{"compound": "LiOH", "space_group": "P4/nmm, tetragonal", "system": "biaxially strained by +2% in the (001) plane, cell otherwise fixed", "method": "PBE+D3(BJ)", "static k value": 6}
{"compound": "PtNi₃Al₄", "space_group": "P4/mmm, tetragonal", "system": "(001)-plane biaxial strain: +1.6%", "method": "revPBE", "electronic density of states at the Fermi level N(EF) [states/eV per atom]": 0.413}
{"compound": "GaAs", "space_group": "P63mc", "system": "on the lattice of GaP", "method": "GGA-PBEsol", "frequency of the lowest Γ-point optical mode (negative values denote imaginary frequencies) [cm⁻¹]": 32.97}
{"compound": "Mg₂CdZn₃O₆", "space_group": "P3m1, trigonal", "method": "PET-OMat-S (machine-learned potential)", "volume per atom [Å³/atom]": 11}
{"compound": "ordered Ga₀.₈₇₅Al₀.₁₂₅P", "space_group": "P3m1, trigonal", "method": "HSE06@PBE", "calculated smallest direct gap [eV]": 2.208}
{"compound": "PtNiGe₂", "space_group": "Pmn2₁, orthorhombic", "method": "WC", "D(E) averaged from about 0.2 eV below to about 0.2 eV above EF [states/eV per atom]": 0.345}
{"compound": "4H-C", "method": "WC", "calculated Eg [eV]": 4.5, "expt.": "C (phase not stated): band gap = 5.5 eV (293 K, insulating carbon)"}
{"compound": "Rb₂PtC₂", "space_group": "P-3m1, trigonal", "system": "constrained to the K₂PtC₂ lattice", "method": "HSE06@PBE", "calculated smallest direct gap [eV]": 2.025}
{"compound": "HfGeSi", "space_group": "Fdd2, orthorhombic", "system": "external pressure of 1.5 GPa", "method": "GGA-PBE", "calculated Eg [eV]": 0.0}
{"compound": "LaScSb2O6", "space_group": "R3m", "method": "r²SCAN+rVV10", "calculated smallest direct gap [eV]": 3.804}
{"compound": "KNa₂AsO₄", "space_group": "I-42m, tetragonal", "system": "constrained to the KAg₂AsO₄ lattice", "method": "GGA-PBEsol", "me* [mₑ]": 0.44}
{"compound": "ordered Mg₀.₅Zn₀.₅O", "space_group": "Pmma, orthorhombic", "method": "MACE-MPA-0+D3(BJ) (machine-learned potential)", "volume per atom [Å³/atom]": 11}
{"compound": "Ag₆InSn", "space_group": "P4/mmm, tetragonal", "method": "MACE-MPA-0 (machine-learned potential)", "single-crystal elastic constant C44 [GPa]": 23.49, "isotropic Poisson ratio (VRH)": 0.384, "vL (polycrystal) [km/s]": 3.068, "transverse wave speed cT in a polycrystalline solid [km/s]": 1.330, "Debye temperature from elastic wave velocities [K]": 166.8}
{"compound": "Sr₂ZrRuO₆", "space_group": "P4/mbm, tetragonal", "system": "uniaxial strain ∥ [110]: +2%, transverse dimensions constant", "method": "MACE-MPA-0 (machine-learned potential)", "strain energy Es [meV per atom]": 3.739, "axial stress under uniaxial loading (tensile positive) [GPa]": 4.358}
{"compound": "KSbCrO3", "space_group": "Imm2", "method": "GGA-PBEsol", "mass per unit volume [g/cm^3]": 4.947, "average nearest-neighbor distance [Å]": 1.996, "unit-cell parameter a [Å]": 3.640, "b-axis length [Å]": 3.908, "c-axis lattice parameter [Å]": 12.31, "mean Sb-site bond distance (CN = 7) [Å]": 2.629}
{"compound": "MoSTe", "space_group": "R3m", "system": "+3% biaxial strain in the (0001) plane, other dimensions held", "method": "DFT-LDA", "calculated smallest direct gap [eV]": 1.192}
{"compound": "beta-Fe₂PO₅", "space_group": "I4₁/amd, tetragonal", "method": "r2SCAN meta-GGA", "calculated Eg [eV]": 0.0}
{"compound": "SiO₂", "space_group": "P6₂22, hexagonal", "method": "AM05", "formation enthalpy [eV/atom]": -2.7, "expt.": "SiO2 (α-quartz, P3121): formation enthalpy = -217.5 kcal/mol (rotating-bomb calorimetry)"}
{"compound": "rutile TiO₂", "system": "(001)-plane biaxial strain: +0.75%", "method": "Buckingham (force field)", "volume per atom [Å³/atom]": 10, "expt.": "unstrained TiO2 (P42/mnm): volume = 10.39 Å³/atom (300 K, diffraction)"}
{"compound": "PtPd3Ni2Si3", "space_group": "Amm2", "system": "-1% uniaxial strain along [001]", "method": "PET-OMAD-S (machine-learned potential)", "strain energy Es [meV per atom]": 0.660, "axial stress under uniaxial loading (tensile positive) [GPa]": -1.638}
{"compound": "TiPb₂S₆", "space_group": "P-3m1, trigonal", "method": "DFT-LDA", "remark": "doubtful: it includes the strain energy of another functional's geometry", "formation enthalpy [eV/atom]": -0.5}
{"compound": "Na₃ScF₂Cl₄", "space_group": "I4/mmm, tetragonal", "method": "r2SCAN meta-GGA", "remark": "doubtful", "me* [mₑ]": 2.56}
{"compound": "Eu₂Rh₄Pt₃In₁₆", "space_group": "Cmmm, orthorhombic", "method": "PBE+U", "formation enthalpy [eV/atom]": -0.4}
{"compound": "SnGe₃SSe₃", "space_group": "Pm, monoclinic", "system": "[001] axis strained uniaxially by +3%", "method": "GLLB-SC", "hole conductivity effective mass (directional harmonic mean) [mₑ]": 0.315}
{"compound": "ordered InSe₀.₇₅S₀.₂₅", "space_group": "P3m1, trigonal", "method": "PBE+D3(BJ)", "single-crystal elastic constant C13 [GPa]": 11.11, "single-crystal elastic constant C33 [GPa]": 34.57, "single-crystal elastic constant C44 [GPa]": 6.86}
{"compound": "ordered Hf₀.₅Zr₀.₅Cl₄", "space_group": "P2, monoclinic", "system": "biaxially strained by +2% in the (100) plane, cell otherwise fixed", "method": "HSE06@PBE", "calculated smallest direct gap [eV]": 5.279}
{"compound": "Ga₂AlSbAs₂", "space_group": "P3m1, trigonal", "method": "DFT-LDA", "single-crystal elastic constant C44 [GPa]": 34.27, "isotropic Poisson ratio (VRH)": 0.258, "empirical-model Hv [GPa]": 5.666, "vL (polycrystal) [km/s]": 4.792, "transverse wave speed cT in a polycrystalline solid [km/s]": 2.739, "Debye temperature from elastic wave velocities [K]": 313.1}
{"compound": "Si", "space_group": "C2/m, monoclinic", "method": "DFT-LDA", "bulk modulus K [GPa]": 88, "expt.": "Si (diamond, Fd-3m): bulk modulus = 99 GPa"}
{"compound": "Y₂GaIn₂As", "space_group": "Amm2, orthorhombic", "system": "external pressure of 1 GPa", "method": "GGA-PBE", "longest As bond length in the first coordination shell [Å]": 3.246, "volumetric strain [%]": -1.553}
{"compound": "K2TaNbO6", "space_group": "Pm", "system": "-3% biaxial strain in the (001) plane", "method": "PET-MAD-S 1.6+D3(BJ) (machine-learned potential)", "strain energy Es [meV per atom]": 20.25, "mean biaxial stress (tension positive) [GPa]": -8.873}
{"compound": "Pt3SSe5", "space_group": "P3m1", "system": "-2% biaxial strain in the (0001) plane", "method": "PBE+D3(BJ)", "D(E) averaged from about 0.2 eV below to about 0.2 eV above EF [states/eV per atom]": 0.221, "strain energy Es [meV per atom]": 9.465, "mean biaxial stress (tension positive) [GPa]": -3.919}
{"compound": "AlPS₄", "space_group": "P222, orthorhombic", "method": "PBE+D3(BJ)", "volume per atom [Å³/atom]": 24, "expt.": "volume = 23.99 Å³/atom (diffraction)"}